crystal & space group & case & method & remark & result & experiment \\
\hline
Y2NiGa & P4/mmm & - & hybrid DFT (HSE06) & doubtful & mean Fermi velocity 5.523 10⁵ m/s & - \\
NaLi2PBr6 & R-3 & - & PET-OMat-S (machine-learned potential) & - & formation energy -1.15 eV per atom & - \\
PtPdGeSi & Pmn2$_{1}$ & - & HSEsol+SOC & - & calculated band gap 0.00 eV & - \\
magnesium gallate (MgGa$_{2}$O$_{4}$) & Cmcm & - & optB88-vdW & - & calculated smallest direct gap 3.202 eV & - \\
Pd2InHf & P4/mmm & - & DFT (PBEsol) & - & lowest optical phonon at the zone centre (negative if imaginary) 88.30 cm⁻¹ & - \\
magnesium telluride (MgTe) & R3m & +1% isotropic strain within the (0001) plane & PET-OMat-S (machine-learned potential) & - & mean lattice thermal conductivity at 300 K 11.67 W/(m K); lattice thermal conductivity across the c axis at 300 K 11.90 W/(m K); lattice thermal conductivity along the c axis at 300 K 11.22 W/(m K); mean lattice thermal conductivity at 300 K with a single isotope of each element 12.16 W/(m K) & - \\
Ga$_{2}$Al$_{2}$BAs$_{5}$ & R3m & - & hybrid DFT (HSE06) & - & mean electron effective mass 0.13 electron masses & - \\
scandium sesquisulfide (Sc$_{2}$S$_{3}$) & Immm & - & DFT (PBEsol) & - & shear modulus (Hill average) 38.86 GPa; Young's modulus (Hill average) 96.49 GPa; Poisson's ratio (Hill average) 0.241; longitudinal speed of sound in a polycrystal 6.193 km/s; transverse speed of sound in a polycrystal 3.616 km/s & - \\
Hf$_{2}$Zr$_{3}$VN$_{6}$ & P-62m & - & SevenNet-l3i5 (machine-learned potential) & - & lowest optical phonon at the zone centre (negative if imaginary) -45.36 cm⁻¹ & - \\
KGaGeSeS3 & P1 & - & optB88-vdW & - & energy of mixing from KGaGeS4 and KGaGeSe4 in the I-4 structure 2.880 meV/atom & - \\
Ag$_{3}$AuS$_{2}$ & R-3m & - & MACE-MPA-0 (machine-learned potential) & - & volume 26.2 Å³ per atom & Ag3AuS2 (P4132): volume = 19.13 Å³/atom (diffraction) \\
LaScGa$_{2}$ & P4/mmm & - & BEEF-vdW & without LO-TO splitting & highest zone-center phonon frequency 194 cm⁻¹ & - \\
BeMn$_{3}$S$_{4}$ & Cm & - & DFT (PBEsol) & - & bulk modulus 60 GPa & - \\
ordered HgS$_{0.25}$Se$_{0.75}$ & P3m1 & - & DFT (r2SCAN) & - & formation energy -0.24 eV per atom & - \\
W4Mo3 & R-3m & - & DFT (r2SCAN) & - & volume 15.8 Å³ per atom & - \\
TiPtHg & P4/nmm & at the lattice parameters of TiPtAu & hybrid DFT (HSE06) & without LO-TO splitting & highest zone-center phonon frequency 309 cm⁻¹ & - \\
Cu$_{3}$Ni & I4/mmm & - & DFT (PBEsol) & - & volume 11.0 Å³ per atom & - \\
AlB3P2Sb2 & Cmm2 & at 6 GPa & DFT-LDA & - & density of states within about 0.2 eV of the Fermi level 0.042 states/eV per atom & - \\
orthorhombic magnesium silicon nitride & Pna2$_{1}$ & - & MACE-MPA-0 (machine-learned potential) & - & formation energy -1.24 eV per atom & - \\
KClF$_{6}$ & R-3 & - & DFT (r2SCAN) & - & calculated band gap 3.57 eV & - \\
boron monosulfide (BS) & Fm-3m & - & r²SCAN+rVV10 & - & formation energy 0.72 eV per atom & - \\
TaNi2In & Fm-3m & - & PET-OMAD-S (machine-learned potential) & - & volume 14.2 Å³ per atom & - \\
Zr4C3N & Cmmm & - & DFT (r2SCAN) & - & electron-phonon coupling constant λ 0.363; electrons' mean free path at 300 K 11.40 nm & - \\
BaPt$_{4}$O$_{8}$ & R-3m & - & AM05+U & doubtful: a missing or small moment may come from starting with too little spin, or none & density of states within about 0.4 eV of the Fermi level 0.689 states/eV per atom & - \\